First-principles data

## Li2PbSiO4 (Pmn21)
DD-r²SCANH with spin-orbit coupling results
computed Eg: 5.18 eV

## Mg2NF (Pmma)
r²SCAN results
formation energy: -1.92 eV/atom

## Ni2CuBe2Si (P-3m1)
a learned potential, which relaxed it where DFT didn't results
MLIP-relaxed volume: 9.81 Å³ per atom
formation energy from geometry optimization with a machine learning interatomic potential alone: -0.342 eV/atom
energy above the convex hull after relaxation with a machine-learned potential alone: 29 meV atom⁻¹

## tellurobismuthite (bismuth telluride), gap: own, wavelength: 589, thickness: 500
r²SCAN+D3 with independent particles and r²SCAN+D3's gap, where absorption reaches 1 per μm results
absorption onset (α = 1 μm⁻¹): 0.96 eV

## KYS2 (R-3m)
r²SCAN results
formation energy: -2.19 eV/atom

## spinel ZnSc2S4, temperature: 300, grain: 50
Boltzmann equation in PET-MAD, on a structure that the potential relaxed and DFT didn't results
coherence fraction κC/κL at 300 K (MLIP, BTE): 4 %
τ_4ph⁻¹/τ_tot⁻¹ for heat-carrying phonons at T = 300 K (machine-learned potential, Boltzmann equation): 6 %
phonon mean-free-path at a normalised accumulated thermal conductivity of 0.5 at 300 K (Peierls–Boltzmann equation, ML interatomic potential): 105.1 nm
average lattice thermal conductivity at 300 K for a grain size of 50 nm (BTE, machine-learning potential): 3.71 W m⁻¹ K⁻¹

## Rb2KInF6 (I4/m)
r²SCAN results
magnetic moment per atom: 0.00 μ_B/atom

## yttrium oxide (R-3c)
r²SCAN results
remark: without LO-TO splitting
ω_max(Γ): 586 cm^-1
measured: Y2O3 (Ia-3): highest zone-centre phonon 592 cm⁻¹ (powder, Raman)

## Ru2Os6B10H (P-3m1)
r²SCAN results
atomization energy per atom: 6.87 eV/atom
electronic DOS g(EF): 0.254 per eV per atom

## Zr6ReSb2 (P-62m)
r²SCAN results
ρ: 8.20 g cm⁻³
signed distance to the hull of all other phases (positive above): 17 meV atom⁻¹
atomization energy per atom: 5.76 eV/atom
electronic DOS g(EF): 0.81 per eV per atom

## strontium peroxide (Immm)
r²SCAN+rVV10 results
cell volume per atom: 15.0 Å³ per atom
measured: SrO2 (I4/mmm): volume 13.76 Å³/atom (diffraction)

## chalcopyrite-type LiPN2
r²SCAN with independent particles and HSE06's gap, where absorption reaches 1 per μm results
remark: by direct transitions alone, 1.10 eV above the indirect gap
absorption onset (α = 1 μm⁻¹): 6.24 eV

## Lu2Cu2HgSe5 (R3m)
a calculation of effective masses (r²SCAN on HSE06's structure, without spin-orbit coupling) results
⟨mh*⟩: 0.981 m0
conduction-band density of states effective mass: 0.167 m0
m*e along the lightest axis: 0.156 m0
m*e along the heaviest axis: 0.238 m0
vertical energy gap from the conduction band edge to the next band up: 0.63 eV
DOS effective mass md* for holes: 1.754 m0

## Rh2Be (I4/mcm)
PBEsol results
ρ: 10.34 g cm⁻³
electronic DOS g(EF): 1.66 per eV per atom

## Y2Cu6Zn11 (R-3m)
r²SCAN results
cell volume per atom: 14.6 Å³ per atom

## PtP2H2 (Pbca)
r²SCAN+rVV10 results
formation energy: -0.39 eV/atom